Simulation summary

Within PBE0, dilithium oxide (Li2O) (space group #225) is found to have a calculated bandgap of 7.4 eV. In experiments on Li2O (Fm-3m), the band gap is 8.0 eV.
In2AlN3 (space group P-3m1) was studied in GGA-PBE, where its calculated bandgap equals 1.0 eV.
antifluorite disodium selenide (space group #225) was studied in GGA-PBE, where its calculated bandgap equals 2.0 eV.
Within HSE06@PBE, dilithium cyanamide (Li2CN2) (space group #139) (uniaxial strain ∥ [001]: +2%, transverse dimensions constant) is found to have a calculated bandgap of 4.8 eV.
Within r²SCAN, In2AlAs3 (space group I-4m2) is found to have a calculated bandgap of 0.8 eV.
Within r²SCAN, Mo2AsN (space group #187) is found to have a calculated bandgap of 0.0 eV.
Within LDA, GaAlSb2 (space group P-4m2) is found to have a calculated bandgap of 0.4 eV.
Within GGA-PBEsol, ScAlN2 (space group P3m1) is found to have a calculated bandgap of 3.3 eV.
Within r²SCAN+rVV10, CdAs2 (space group I4122) (-2.4% biaxial strain in the (001) plane) is found to have a calculated bandgap of 0.3 eV. In experiments on unstrained CdAs2 (tetragonal, I4122), the band gap is 1.0 eV.
Within HSE06@PBE, tetragonal barium molybdate(VI) (at p = 3 GPa) is found to have a calculated bandgap of 5.8 eV. Experimentally, BaMoO4 (scheelite, I41/a) at ambient pressure has an optical gap of 4.3 eV (powder, solid-state synthesis at 900 C, crystallite size 154 nm, UV-Vis absorption).
Within WC, ZrTaCu2 (space group #187) is found to have a calculated bandgap of 0.0 eV.
ordered CsI0.5Cl0.5 (space group #123) was studied in LAK, where its calculated bandgap equals 4.6 eV.
ordered Ga0.5Al0.5P0.75As0.25 (space group #156) (in the In2Al2P3As lattice) was studied in HSE, where its calculated bandgap equals 1.8 eV.
potassium metatantalate (KTaO3) (space group #221) was studied in LAK, where its calculated bandgap equals 2.8 eV. Experimentally, KTaO3 (Pm-3m) has a band gap of 3.6 eV (n-type).
rock salt lithium chloride was studied in GW (G0W0 from LDA), where its calculated bandgap equals 9.3 eV. In the lab, it shows a band gap of 9.4 eV (NaCl structure).
ceria (ceric oxide) (biaxially strained by -1.5% in the (001) plane) was studied in GGA-PBEsol, where its calculated bandgap equals 2.0 eV. As measured, unstrained CeO2 (cubic, Fm-3m) has a band gap of 3.2 eV.